First-principles data

According to DFT (PBEsol), NpAs2 in Cmce has an average volume per atom of 20.4 Å³ per atom. When NpAs2 (P4/nmm) is measured, the volume is 20.95 Å³/atom (diffraction).
According to DFT (PBEsol), Y3AgPd2Si2Ge in Amm2 (+1% uniaxial strain along [100]) has a N(E) within ~0.2 eV of EF of 0.581 states/eV per atom, a strain energy of 0.581 meV atom⁻¹ and a uniaxial stress σ (positive in tension) of 0.920 GPa.
At the rVV10 level, C18H10Cl2O2Se2 in P21/c shows a formation enthalpy of -0.15 eV atom⁻¹.
According to HISS, Pd7AgCuSn3 in Imm2 has a calculated bandgap of 0.00 eV.
At the DFT (r2SCAN) level, Co2NiGa3 in P4/mmm (remark: doubtful) shows a longest center-to-vertex distance in the Ga coordination polyhedron of 3.100 Å.
At the DFT (r2SCAN) level, PdSe (palladium(II) selenide) in P63/mmc (remark: doubtful: it includes the strain energy of another functional's geometry) shows an energy relative to the R-3m phase of -61.09 meV atom⁻¹.
According to mTASK, Cu2TiN2 in P-3m1 has a N(E) within ~0.2 eV of EF of 0.162 states/eV per atom.
At the hybrid DFT (HSE06) level, SrMnNiGa2 in C2 shows a net magnetic moment μ of 0.75 μB/atom.
At the r2SCAN+rVV10 level, 1T-titanium diselenide (ε = +1.5% along [11-20], all other strain components zero) shows a N(E) within ~0.2 eV of EF of 0.222 states/eV per atom and a Fermi velocity averaged over the Fermi surface of 3.073 10⁵ m/s.
At the DFT (PBEsol) level, La2InSi2 in C2/m shows a formation enthalpy of -0.61 eV atom⁻¹.
At the PET-OMat-S (machine-learned potential) level, MnAl2 in P4/mmm shows a Voigt–Reuss–Hill shear modulus of 68.51 GPa, a VRH Young's modulus of 165.8 GPa, a second-order elastic constant C11 of 229.6 GPa, a second-order elastic constant C12 of 3.59 GPa, a second-order elastic constant C13 of 35.59 GPa and a second-order elastic constant C33 of 256.1 GPa.
According to hybrid DFT (HSE06), CrMnIrNi in Pmmm (remark: not the ground state; doubtful) has a calculated bandgap of 0.00 eV.
At the DFT (LDA) level, PdAu2In in P3m1 shows a N(E) within ~0.2 eV of EF of 0.380 states/eV per atom and a Fermi velocity averaged over the Fermi surface of 7.259 10⁵ m/s.
At the DFT (r2SCAN) level, RuNi6Cu5 in Immm shows a net magnetic moment μ of 0.37 μB/atom.
According to MACE-MPA-0 (machine-learned potential), Hf4CoNi3Si4 in Pm has a formation enthalpy of -0.89 eV atom⁻¹.
At the rev-vdW-DF2 level, Sc2Si4O11 in P-1 shows an average volume per atom of 14.6 Å³ per atom.
According to DFT (PBEsol), KLiTlAs in R3m has a formation enthalpy of -0.39 eV atom⁻¹.
At the PET-OMat-S (machine-learned potential) level, Ba2CoLiN in P4/mmm shows a Voigt–Reuss–Hill shear modulus of 18.01 GPa, a VRH Young's modulus of 47.98 GPa, a second-order elastic constant C11 of 83.08 GPa, a second-order elastic constant C12 of 15.47 GPa, a second-order elastic constant C13 of 15.80 GPa and a second-order elastic constant C33 of 200.5 GPa.
At the hybrid DFT (HSE06) level, KAuPSe3 in C2/m (+1.2% uniaxial strain along [100]) shows a calculated bandgap of 2.04 eV. Experiment gives unstrained KAuPSe3 (C2/m) a band gap of 1.93 eV (powder, 295 K, diffuse reflectance absorption edge).
According to DFT (PBEsol), Zn2BiSbO6 in R-3 has an electron band mass of 0.33 m0.
According to DFT (PBEsol), InGa4AlN6 in P3 has an extinction coefficient at 193 nm of 1.421.
At the DFT (PBEsol) level, VCoSi in Pnma (+1% (010) biaxial strain) shows a N(E) within ~0.4 eV of EF of 0.746 states/eV per atom, a strain energy of 2.150 meV atom⁻¹ and an average in-plane normal stress (+ tensile, − compressive) of 2.989 GPa.
At the DFT (PBEsol) level, Sr4CaO5 in I4/m shows a K0 of 97 GPa.
According to DFT (LDA), NiAlSn in F-43m has a N(E) within ~0.2 eV of EF of 0.325 states/eV per atom and a Fermi velocity averaged over the Fermi surface of 9.802 10⁵ m/s.